Simulation summary

formula & space group & case & method & result & measured \\
\hline
Cd$_{2}$InAsTe & R3m & - & r²SCANh & total magnetic moment per atom 0.00 μ_B/atom & - \\
Ag$_{2}$TaSbO$_{6}$ & R$\bar{3}$ & - & r²SCAN & formation energy per atom -1.66 eV atom⁻¹ & - \\
C14 LuMg$_{2}$ & - & - & linear response in PBEsol & electron-phonon coupling parameter λ$_{el}$-ph 0.38 & - \\
ReS6Ta2 & Cm & - & rev-vdW-DF2 & total magnetic moment per atom 0.00 μ_B/atom & - \\
PbP & Fm$\bar{3}$m & - & r²SCAN & formation energy per atom 0.13 eV atom⁻¹ & - \\
Y$_{2}$Ag$_{2}$Cd & I4/mmm & - & GGA-PBE & smallest principal plasma frequency 1.86 eV; plasma frequency maximized over polarization directions 3.35 eV; root-mean-square band velocity at E$_{F}$ 3.87 10⁵ m/s; resistivity scaling figure of merit ρ$_{0}$ × λ 23.8 10⁻¹⁶ Ω m²; resistivity–mean free path product along the most favorable axis 18.8 10⁻¹⁶ Ω m²; highest ρλ among the transport axes 50.7 10⁻¹⁶ Ω m² & - \\
Ba$_{3}$CN$_{3}$ & P6$_{3}$/m & - & r²SCAN+rVV10 & total magnetic moment per atom 0.00 μ_B/atom & - \\
strontium gallium tantalate & I4/m & - & r²SCAN & r2SCAN Boltzmann-transport lattice thermal conductivity κ$_{l}$ along the best-conducting direction at room temperature 4.96 W m-1 K-1; phonon mean free path at 50% cumulative lattice thermal conductivity at room temperature (BTE, r2SCAN) 3.1 nm; direction-averaged phonon thermal conductivity of the isotopically pure crystal at room temperature from the Boltzmann transport equation with r2SCAN 4.32 W m-1 K-1; τ$_{4ph}$⁻¹/τ$_{tot}$⁻¹ for heat-carrying modes (r2SCAN-BTE, T = 300 K) 17 % & - \\
Hg3(SO4)S2 & Cm & - & rev-vdW-DF2 & computed band gap E$_{g}$ 1.40 eV & - \\
CoSe$_{2}$Cl$_{2}$ & P2/m & - & r²SCAN+rVV10 & solar absorptance of a flat surface 61 %; −Re(ε)/Im(ε) at a wavelength of 1064 nm 0.00; reflectance at 1064 nm 54 %; visible light transmittance of a film 10 nm thick 53 %; absolute reflectance anisotropy between polarizations at 1064 nm 52 points & - \\
Ni$_{2}$MnO$_{4}$ & Cmmm & - & PBEsol, harmonic & lowest Γ-point optical phonon frequency (PBEsol, negative if imaginary) 149 cm-1; PBEsol maximum zone-center phonon frequency without the nonanalytic term 587 cm-1; lowest phonon frequency at cell-doubling q-points (PBEsol, negative if imaginary) 70 cm-1; largest imaginary phonon frequency from PBEsol (shown as negative, 0 if none) 0 cm-1; maximum phonon frequency (PBEsol) 594 cm-1; PBEsol mean phonon frequency ⟨ω⟩ 349 cm-1 & - \\
YCdGa & P-6m2 & - & r²SCAN & ρ$_{calc}$ 6.74 g/cc; formation energy with respect to competing phases 81 meV atom⁻¹; cohesive energy (E$_{coh}$) 3.21 eV atom⁻¹; density of states at the Fermi energy 0.53 per eV per atom & - \\
Na2Be4O5 & Cm & - & r²SCAN & static k value 7.6 & - \\
NaGaCr2O8 & C2/m & - & HSE & computed smallest direct gap 3.69 eV & - \\
Th$_{3}$OsRhSb$_{3}$ & P3m1 & - & r²SCAN & volume per atom 27.6 Å^3/atom & - \\
TlSr$_{2}$NbO$_{6}$ & P2$_{1}$/c & - & r²SCAN & electron density-of-states effective mass 0.48 m_e; m*$_{e}$ along the lightest axis 0.40 m_e; heaviest principal electron mass 0.53 m_e; splitting between the lowest and next conduction bands at the conduction band minimum 0.91 eV; valence-band DOS effective mass 4.57 m_e; lowest hole effective mass in any crystal direction 1.70 m_e & - \\
PtCuBe$_{2}$ & P4/mmm & - & r²SCAN+rVV10, from the Fermi surface & directionally averaged Drude plasma energy 6.50 eV & - \\
Ca$_{2}$MgTl$_{3}$ & P4/mmm & - & r²SCAN & computed band gap E$_{g}$ 0.00 eV & - \\
ordered CdSe$_{0.5}$S$_{0.5}$ & Pmc2$_{1}$ & - & a calculation of effective masses (r²SCAN on HSE06's structure, without spin-orbit coupling) & direction-averaged hole mass 1.02 m_e; electron density-of-states effective mass 0.13 m_e; m*$_{e}$ along the lightest axis 0.13 m_e; heaviest principal electron mass 0.14 m_e; splitting between the lowest and next conduction bands at the conduction band minimum 1.55 eV; valence-band DOS effective mass 1.25 m_e & - \\
Li$_{4}$PdHg$_{2}$Cd & R3m & - & r²SCAN & ρ$_{calc}$ 8.01 g/cc; formation energy with respect to competing phases 31 meV atom⁻¹; cohesive energy (E$_{coh}$) 1.90 eV atom⁻¹; density of states at the Fermi energy 0.29 per eV per atom & - \\
HfS$_{2}$I$_{2}$ & C2/m & - & r²SCAN+rVV10, averaged at 300 K & direction-averaged hole mass 2.84 m_e & - \\
barium yttrium tantalate & Fm$\bar{3}$m & start: r²SCAN & GW (G0W0@r²SCAN) & computed band gap E$_{g}$ 5.49 eV & band gap 4.6 eV (powder, diffuse reflectance) \\
Li2HgGeSe4 & I-42m & - & HSE & volume per atom 24.6 Å^3/atom & - \\
Nb$_{10}$O$_{23}$I$_{4}$ & Cmm2 & - & r²SCAN+rVV10, at 0 K, by one route & spontaneous polarisation 44.1 μC/cm2 & - \\
GaSi$_{2}$N$_{2}$ & P$\bar{3}$m1 & wavelength: 633, thickness: 10 & GGA-PBEsol & b* (yellowness/blueness) 35; CIE 1976 a,b chroma 36; solar absorptance of a flat surface 40 %; visible light transmittance of a film 10 nm thick 74 %; width of the spectral range with hyperbolic behavior 2.10 eV; absolute reflectance anisotropy between polarizations at 633 nm 58 points & - \\
Rb$_{2}$TeSe$_{4}$ & C2/m & - & r²SCAN+rVV10 & ρ$_{calc}$ 4.58 g/cc; formation energy with respect to competing phases -31 meV atom⁻¹; cohesive energy (E$_{coh}$) 2.89 eV atom⁻¹ & - \\
Zr$_{2}$Ga & I4/mcm & - & GGA-PBEsol & Allen–Dynes logarithmic average frequency 14.8 meV; clean-limit London penetration depth 61 nm; intrinsic coherence length ξ$_{0}$ 210 nm; superconducting gap variation over the Fermi surface 48 %; twice the first moment of the Eliashberg function α²F(ω) 146 meV² & - \\
Zn$_{2}$GeS$_{4}$ & I$\bar{4}$ & - & r²SCAN with independent particles and HSE06's gap, at long wavelengths & zero-frequency birefringence at the independent-particle level 0.027; static refractive index in the independent-particle approximation 2.37 & - \\
tungsten(V) oxytrichloride & Imm2 & spin polarization neglected & r²SCAN & formation energy per atom -1.44 eV atom⁻¹ & WOCl3 (phase not stated): formation enthalpy -694.1 kJ/mol (single crystal) \\
PbCd$_{5}$Ti$_{7}$O$_{20}$ & P1 & - & r²SCAN & volume per atom 11.4 Å^3/atom & - \\
calcium nickel nitride & P4$_{2}$/mmc & - & r²SCAN & electron-phonon resistivity at 300 K 4.3 μΩ cm & - \\
DyGa$_{3}$ & Pm$\bar{3}$m & - & r²SCAN, quasi-harmonic to first order & α$_{V}$/3 at room temperature (r2SCAN) 18.3 ppm/K; Grüneisen γ (300 K, r²SCAN) 1.88; (∂P/∂T)_V at room temperature (r2SCAN) 4.03 MPa/K & - \\